{"formula": "Ge4 S1 Se3", "sg": "Pm, No. 6", "case": "-3% biaxial strain in the (001) plane", "xc": "HSE06@PBE", "calculated VBM–CBM gap [eV]": 0.43, "measured": "GeS0.25Se0.75 (alloy, Pnma): band gap = 1.27 eV (nanostructure, diffuse reflectance)"}
{"formula": "Bi2 Na3", "sg": "C2/c, No. 15", "xc": "r²SCAN", "remark": "doubtful", "density of electronic states g(E) within roughly 0.2 eV on either side of the Fermi level [states/eV per atom]": 0.281}
{"formula": "Ge1 Pd6 Si2", "sg": "P-62m, No. 189", "case": "+2% biaxial strain in the (0001) plane", "xc": "r²SCAN", "volume [Å³ per atom]": 14.5}
{"formula": "Ru", "sg": "Fm-3m", "xc": "GGA-PBE", "volume [Å³ per atom]": 13.9, "measured": "Ru (P63/mmc): volume = 13.55 Å³/atom (diffraction)"}
{"formula": "open-framework Si (Si24)", "sg": "Cmcm", "xc": "PET-OMat-S (machine-learned potential)", "volume [Å³ per atom]": 22.0, "measured": "Si (Fd-3m): volume = 20.02 Å³/atom (diffraction)"}
{"formula": "Br1 I2 Pb1 Rb1", "sg": "Pmmm, No. 47", "case": "at 8 GPa", "xc": "PBE+D3(BJ)", "electron effective mass [mₑ]": 0.21}
{"formula": "Hg4 Se1 Te3", "sg": "P3m1, No. 156", "xc": "r²SCAN", "volume [Å³ per atom]": 34.1}
{"formula": "C1 Ge1 Si2", "sg": "R3m, No. 160", "case": "+0.8% biaxial strain in the (0001) plane", "xc": "GFN1-xTB (tight binding)", "density of electronic states g(E) within roughly 0.2 eV on either side of the Fermi level [states/eV per atom]": 0.102, "strain energy Es [meV per atom]": 1.215, "average in-plane stress (tensile positive) [GPa]": 1.519}
{"formula": "PbSnCl4", "sg": "R-3m", "xc": "GGA-PBE", "lattice parameter a [Å]": 4.963, "cell parameter along the c axis [Å]": 24.30, "density ρ [g cm⁻³]": 4.496, "mean nearest-neighbor separation [Å]": 3.023, "shortest Sn–neighbor distance in the first coordination shell [Å]": 3.010, "longest Sn–neighbour distance in the first coordination sphere [Å]": 3.030}
{"formula": "Nb1 S4 Sb1", "sg": "P-6m2, No. 187", "xc": "LDA", "lowest zone-center optical phonon frequency (negative if imaginary) [cm^-1]": 28.79}
{"formula": "bcc Ba", "xc": "r²SCAN", "density of electronic states g(E) within roughly 0.2 eV on either side of the Fermi level [states/eV per atom]": 1.252, "mean Fermi speed [10⁵ m/s]": 3.760, "free-carrier plasma energy averaged over all directions [eV]": 2.899, "⟨ρλ⟩ (orientational average) [10⁻¹⁶ Ω m²]": 25.57}
{"formula": "O6 Si1 Sn1 Zn2", "sg": "R3, No. 146", "case": "+2.4% biaxial strain in the (0001) plane", "xc": "HSE06@PBE", "calculated VBM–CBM gap [eV]": 3.76}